Calculated properties

We ran PBE+D3 on wurtzite zinc selenide in P6₃mc and found that its calculated direct gap Eg,dir is 1.361 eV. As measured, it has a band gap of 2.83 eV (wurtzite).

We ran HSE06@PBE on AgBiO₂ in Pmc2₁ ((001) in-plane biaxial strain of -1%) and found that its calculated direct gap Eg,dir is 1.631 eV.

We ran WC on rhombohedral aluminum carbide in R3̄m ((0001) in-plane biaxial strain of +1.5%) and found that its calculated direct gap Eg,dir is 1.883 eV.

We ran B3LYP on ordered Sn₀.₃₇₅Si₀.₆₂₅ in P4̄3m (-1.2% strain applied along the [111] axis) and found that its calculated direct gap Eg,dir is 1.667 eV.

When TaSbO₅ in I4mm (under an applied pressure of 3 GPa) is calculated with RPBE, the calculated direct gap Eg,dir is 2.116 eV.

When a two-dimensional structure of bismuth oxybromide is calculated with rev-vdW-DF2, the calculated direct gap Eg,dir is 2.848 eV.

When Pb2HfTiO6 in R3m is calculated with LDA, the calculated direct gap Eg,dir is 2.728 eV.

We ran HSE06@PBE on Ga₆P₄SbAs in Pm ((001) in-plane biaxial strain of -1.2%) and found that its calculated direct gap Eg,dir is 1.220 eV.

When ordered Hf₀.₅Zr₀.₅O₂ in P2₁/c is calculated with RPBE, the calculated direct gap Eg,dir is 3.629 eV.

When MoSSe in P6̄m2 (-1% strain applied along the [112̄0] axis) is calculated with HSEsol, the calculated direct gap Eg,dir is 1.483 eV.

We ran HSE06 on cubic lanthanum aluminate in Pm3̄m (-3% strain applied along the [111] axis) and found that its calculated direct gap Eg,dir is 4.854 eV. Experiment gives unstrained LaAlO3 (R-3c) a band gap of 5.6 eV (single crystal, optical measurement).

When HfZrTi₂O₈ in P4̄m2 ((110) in-plane biaxial strain of -2.4%) is calculated with r2SCAN, the calculated direct gap Eg,dir is 2.759 eV.

When MgZnSSe in Pmm2 is calculated with HSE06@PBE, the calculated direct gap Eg,dir is 2.932 eV.

We ran HSE06 on a two-dimensional structure of Bi₂SeTe₂ and found that its calculated direct gap Eg,dir is 1.734 eV.

When YSc₂InN₄ in I4/mmm (uniaxial strain ∥ [100]: +2.25%, transverse dimensions constant) is calculated with PBEsol, the calculated direct gap Eg,dir is 0.580 eV.

We ran GW (G0W0 from PBEsol) on titanium orthosilicate in F4̄3m and found that its calculated direct gap Eg,dir is 7.272 eV.